Simulation summary

Compound, Space group, Method, Result, experimental value
tetragonal gadolinium dicarbide, -, DFT (PBEsol), atomic volume 14.0 A^3/atom, -
hcp elemental magnesium, "P6₃/mmc, hexagonal", HSEsol, bulk modulus B 38 GPa, bulk modulus 35.4 GPa (isothermal)
Pb₅Ge₃O₁₁ (PGO), "P3, trigonal", BLYP, atomic volume 19.2 A^3/atom, "volume 16.95 Å³/atom (298 K, diffraction)"
GaSb (gallium(III) antimonide), -, vdW-DF2, bulk modulus B 32 GPa, "bulk modulus 56.35 GPa (298 K, ultrasonic wave velocities)"